First-principles data

AlNiRuNb (I-4m2, No. 119) / DFT-PBEsol / lowest optical-branch frequency at the BZ center (negative for an imaginary mode) 154.8 cm-1
Ga3Al2P4Sb (Cm), (010) surface, 5.9 Å film / DFT-r2SCAN / surface energy per unit area 0.88 J/m2
Hf3Si (100) surface (I4/mmm, No. 139), 4.1 Å thin film / SCAN+rVV10 / work function 3.93 eV
Rh2IrW (Amm2, No. 38) / TM / electronic density of states near the Fermi level (within about 0.4 eV) 0.672 states/eV per atom
BiTe (P-3m1), Sr substituting for Bi (site 3 of 3), 1 in 18 / HSE06+D3(BJ) (remark: doubtful: it includes the strain energy of another functional's geometry) / substitutional energy -0.75 eV
InCuCoSb (Pmn2_1, No. 31) / PET-OMat-S (machine-learned potential) / bulk modulus 97 GPa
ZrHfSi2C4 (P3m1, No. 156) / DFT-r2SCAN / atomic volume 13.2 Å³ per atom
IrMnBaAs2 (I-4m2, No. 119), neutral manganese vacancy defect, 25-atom simulation cell / DFT-PBEsol (remark: not the ground state) / electronic density of states near the Fermi level (within about 0.4 eV) 0.590 states/eV per atom / DOS spin polarization near EF -4.47 % / total spin magnetic moment of the cell 8.637 Bohr magnetons / maximum local spin moment 2.377 Bohr magnetons
Al5W (P6_322, No. 182), palladium replacing aluminum (site 3 of 3), 1 out of 30 / TM (remark: doubtful: the average over energy may be far from the value at the Fermi level itself, and can even change the other way) / electronic density of states near the Fermi level (within about 0.4 eV) 0.252 states/eV per atom
Mn2PbBr6, 2D sheet / DFT-PBEsol / ionisation energy 5.94 eV
NiPd5 (10-10) surface (R32, No. 155), 6.7 Å thin film / DFT-HSE06 / electronic density of states near the Fermi level (within about 0.2 eV) 0.328 states/eV per atom / maximum local spin moment 1.574 Bohr magnetons
AuPt3 (110) surface (P4/mmm, No. 123), 3.9 Å thin film / EAM (force field) / surface energy per unit area 1.22 J/m2
ordered In0.5Al0.5P (Cm, No. 8) / DFT-r2SCAN / orientationally averaged electronic relative permittivity εr,∞ 8.345 / long-wavelength refractive index n∞ averaged over polarisation directions 2.889; vs measured: In0.5Al0.5P (alloy, F-43m): refractive index 2.9251 (film, at 1735.21 nm, spectroscopic ellipsometry at 1.735 µm)
Ba2LaRuO6 (R-3), Ge substituting for Ru, 1 in 4 / DFT-HSE06 (remark: not the ground state; doubtful: it includes the strain energy of another functional's geometry) / substitutional energy 0.23 eV
CuS2C2O6F6 (P-1, No. 2) / HISS / computed band gap 5.19 eV
Ca6AgGa5 (Cmmm), (010) surface, 15.3 Å film / DFT-HSE06 / computed band gap 0.00 eV